First-principles data

In2AlN2As (space group I-4m2) was studied in PBEsol, where its formation enthalpy equals -0.28 eV/atom.
BeZnSeTe (space group R3m, no. 160) (+2% strain applied along the [0001] axis) was studied in PBEsol, where its unit-cell parameter a equals 3.957 Å, its lattice parameter c equals 19.81 Å, its ρ_calc equals 5.210 g/cm³, its avg. NN distance rNN equals 2.337 Å, its shortest Zn–X distance (X in the first shell) equals 2.448 Å and its distance from Zn to its farthest first-shell neighbor equals 2.646 Å.
Within PBE, CdZnSSe (space group R3m, no. 160) is found to have a hole conductivity effective mass (directional harmonic mean) of 0.262 m_0.
Experiment gives unstrained K (bcc, Im-3m) a resistivity of 7.19 μΩ cm (295 K). K (space group Im-3m) (+1% uniaxial strain along [110]) was studied in r2SCAN, where its bulk resistivity at room temperature equals 3.4 μΩ cm.
Within r2SCAN, Li2PtCl6 (space group Fm-3m, no. 225) is found to have a hole conductivity effective mass (directional harmonic mean) of 2.105 m_0.
Measurements on OsP2 (Pnnm) find a formation enthalpy of -33 kcal/mol (298 K). OsP2 (space group Immm, no. 71) was studied in PBEsol, where its formation enthalpy equals -0.16 eV/atom.
In the lab, unstrained AuIn2 (Fm-3m) shows a resistivity of 6.3 μΩ cm (273 K). blue gold (AuIn2) (-1% isotropic strain within the (001) plane) was studied in r2SCAN, where its bulk resistivity at room temperature equals 7.5 μΩ cm.
In experiments on PtAl2 (Fm-3m) at ambient pressure, the volume is 17.20 Å³/atom (diffraction). fluorite-type PtAl2 (at 1.5 GPa) was studied in PET-OMat-S (machine-learned potential), where its atomic volume equals 17.4 Å3/atom.